At the DFT (PBEsol) level, Ca4PtO6 (R-3c) shows an average volume per atom of 12.6 Å³ per atom. When it is measured, the volume is 12.87 Å³/atom (296 K, diffraction).

At the DFT (PBE) level, dilithium metasilicate (Cmc2_1) (-2.4% (100) biaxial strain) shows a conduction-band effective mass of 0.57 m0.

At the PBE+D3(BJ) level, NbSe2Br2 (C2/m) (+3.6% (001) biaxial strain) shows a largest Br–ligand distance in the first coordination shell of 2.813 Å and a strain perpendicular to the (001) plane of -1.859 %.

According to HSE06@PBE, cubic pyrochlore calcium pyroniobate (+1% (110) biaxial strain) has a calculated smallest valence-to-conduction band gap at the same k-point of 3.687 eV.

According to rVV10, NbSi4C3Ge2 (P3m1) has a calculated density of 4.372 g/cm³, a ⟨dNN⟩ of 2.103 Å, a length of lattice vector a of 3.062 Å, a lattice constant c of 18.08 Å and a first-shell ⟨d⟩ at the Nb site of 2.136 Å.

At the MACE-MPA-0 (machine-learned potential) level, TiW (Cmmm) ((001) biaxial strain, ε∥ = -3%, ε⊥ = 0) shows a strain energy of 46.54 meV/atom and a direction-averaged in-plane stress σip (positive for tension) of -17.10 GPa.

According to r²SCAN+D3(BJ), LiMg2Ag (Fm-3m) has an average volume per atom of 17.8 Å³ per atom.

At the PBE+D3(BJ) level, β-trisilicon tetranitride (P6_3/m) shows an average high-frequency dielectric constant of 4.249, a long-wavelength index of refraction (isotropic average) of 2.061 and a birefringence (ne − no) of 0.019. Experimentally, it has an electronic permittivity of 4 and a refractive index of 2.05 (β, at 589 nm, least principal value).